DFT results

CsKGe2Cl6 (space group P4/mmm, No. 123), 1.5 GPa by HSE06@PBE -> theoretical Eg 0.8 eV
trigonal Se, -2% equibiaxial strain in (0001) by PBE+D3(BJ) -> lattice constant a 3.980 Å, lattice parameter c 5.192 Å, theoretical density 5.524 g/cc, mean nearest-neighbour (NN) spacing 2.455 Å, minimum first-shell distance around Se 2.455 Å, maximum distance from Se to its first-shell neighbors 2.455 Å [observed: unstrained Se (hexagonal (hP3), P3121): a = 4.366, c = 4.959 Å; unstrained Se (hexagonal (metallic), P3121): density 4.79 g/cm³]
Cd6Se5Te (space group R3, No. 146), uniaxially strained by +2% along [0001], zero transverse strain by LDA -> mean nearest-neighbour (NN) spacing 2.638 Å, minimum first-shell distance around Se 2.615 Å, maximum distance from Se to its first-shell neighbors 2.667 Å
L10 PtZn (space group P4/mmm, No. 123), +1% equibiaxial strain in (001) by SevenNet-l3i5 (machine-learned potential) -> volume per atom 15 Å^3/atom [observed: unstrained PtZn (P4/mmm): volume 14.40 Å³/atom (diffraction)]
BaSrTi2O6 (space group Imm2, No. 44) by PET-OMat-S (machine-learned potential) -> volume per atom 13 Å^3/atom
stannite Cu2CdSiTe4 (space group I-42m) by GGA-PBEsol -> lattice constant a 6.100 Å, lattice parameter c 11.79 Å, theoretical density 5.892 g/cc, mean nearest-neighbour (NN) spacing 2.583 Å, minimum first-shell distance around Si 2.555 Å, maximum distance from Si to its first-shell neighbors 2.555 Å [observed: a = 6.12, c = 11.79 Å (tetragonal), density 5.86 g/cm³ (stannite, 300 K, X-ray)]
TiO2 (space group P42/nmc, No. 137), at the lattice parameters of HfO2 by PBE0 -> theoretical Eg 3.9 eV [observed: unstrained TiO2 (phase not stated): band gap 3.0 eV (298 K)]
cubic KNbO3, +2% biaxial (001) strain at constant perpendicular cell length by HSE06@PBE -> theoretical Eg 3.3 eV